Computed values

AsP (C2), sheet, 2 layers by HSEsol → calculated electronic band gap 0.79 eV; vs experiment: bulk P0.5As0.5 (alloy, Cmce): band gap 0.26 eV (absorption edge from polarised infrared reflection)
fluorite-type Al2Cu (Fm-3m), (110) surface, 10.1 Å film by rSCAN → calculated electronic band gap 0.00 eV; vs experiment: bulk Al2Cu (Al2Cu type, I4/mcm): band gap 0 eV (a metal, no gap)